At the SevenNet-0 (machine-learned potential) level, LaLuGa2O6 (space group No. 123) shows a lowest zone-center optical phonon frequency (negative if imaginary) of -176.9 1/cm.

According to DFT (PBEsol), Li2ZrF6 (space group P-31m) (+0.5% biaxial strain in the (0001) plane) has a static relative permittivity of 9.8.

According to DFT (PBE), Zn4S2SeTe (space group P1) (P1 order with 54% unlike pairs) has a cell volume per atom of 23.2 A^3/atom.

According to DFT (PBEsol), BaCaTi2O6 (space group No. 99) has a lowest zone-center optical phonon frequency (negative if imaginary) of -92.24 1/cm, a ⟨ε_∞⟩ of 6.201, a n_∞ (orientational average) of 2.490 and a birefringence n_∥ − n_⊥ relative to the optic axis of -0.091.

At the DFT (PBEsol) level, K2TaNbO6 (space group No. 123) (at a pressure of 4 GPa) shows a lattice constant a of 3.962 Å, a lattice constant c of 7.925 Å, a density of 5.979 g/cm3, an average nearest-neighbor distance of 2.143 Å, a shortest K–neighbor distance in the first coordination shell of 2.795 Å and a maximum first-shell K–neighbour separation r_max of 2.809 Å.

At the r²SCAN+rVV10 level, YSc2N3 (space group P-3m1) shows a second-order elastic constant C13 of 93.16 GPa, a second-order elastic constant C33 of 415.0 GPa, a second-order elastic constant C44 of 149.9 GPa, a Poisson's ratio (Hill) of 0.197, a longitudinal wave velocity of the polycrystalline aggregate of 8.982 km/s and a S-wave velocity of the polycrystalline material of 5.518 km/s.

At the GW (G₀W₀@PBEsol) level, Li2ClBr (space group No. 156) shows a computed E_g^dir of 7.719 eV.

At the PBE+D3 level, anti-Ruddlesden-Popper Ca4Sb2O (space group No. 139) (remark: doubtful: it includes the strain energy of another functional's geometry) shows a formation energy from the elements of -1.69 eV/atom.

According to DFT (PBEsol), cubic perovskite lead metastannate has a computed E_g^dir of 1.786 eV. When PbSnO3 (Fd-3m) is measured, the band gap is 2.8 eV (powder, UV-vis diffuse reflectance).

At the BLYP level, NbZrO4 (space group No. 115) (ε_biax = +2.4% in the (001) plane) shows a cell volume per atom of 12.1 A^3/atom.

According to LDA+U, Sr2TiNbO6 (space group No. 123) (under uniaxial strain of +2.4% in the [110] direction) has a DOS within ~0.2 eV of E_F of 0.199 states/eV per atom.

According to DFT (PBE), Sc7InN8 (space group No. 10) (ε_biax = -3% in the (001) plane) has a maximum first-shell N–neighbour separation r_max of 2.301 Å and an out-of-plane strain ε_⊥ for the (001) orientation of 1.355 %.

At the DFT (PBEsol) level, monoclinic gallium oxide (under uniaxial strain of +1% in the [010] direction) shows a cell volume per atom of 10.8 A^3/atom. In experiments on unstrained Ga2O3 (C2/m), the volume is 10.44 Å³/atom (273 K, diffraction).

At the DFT (PBE) level, CaTiO2Se (space group No. 123) shows a formation energy from the elements of -2.31 eV/atom.

According to DFT (PBE), Sn2Si3C5 (space group No. 156) has a cell volume per atom of 12.8 A^3/atom.

According to GW (G₀W₀@PBEsol), bismuth scandate (space group No. 99) (at a pressure of 5 GPa) has a computed E_gap of 2.09 eV.

According to rev-vdW-DF2, RuRh (space group No. 10) (ε_biax = +1.5% in the (010) plane) (remark: doubtful: it includes the strain energy of another functional's geometry) has a strain-induced change in total energy of 19.07 meV per atom.

At the rev-vdW-DF2 level, ZnGeO2 (space group C2/m) shows a mean bond length between the Zn site and its 4 nearest neighbours of 2.139 Å.

At the GFN1-xTB (tight binding) level, In6PAs4Sb (space group No. 156) (ε = +2.4% along [0001], all other strain components zero) shows a strain-induced change in total energy of 4.222 meV per atom and a σ (uniaxial, tension positive) of 1.972 GPa.

At the PET-OMat-S (machine-learned potential) level, Sn5Ge3Si2 (space group No. 8) shows a cell volume per atom of 29.1 A^3/atom.

According to DFT (PBE), Zr2NbC3 (space group No. 164) has a density of 6.951 g/cm3, an average nearest-neighbor distance of 2.300 Å, a lattice constant a of 3.272 Å, a lattice constant c of 8.025 Å and a mean bond length between the Zr site and its 6 nearest neighbours of 2.337 Å.

At the optB88-vdW level, CuIrNiAl (space group No. 160) shows a cell volume per atom of 12.9 A^3/atom.

According to HSE06@PBE, Pb3SSe2 (space group No. 139) has a computed E_gap of 0.54 eV.

According to PBE+U, Sr3FeO4F (space group I4/mcm) has a maximum local spin moment of 4.150 μB.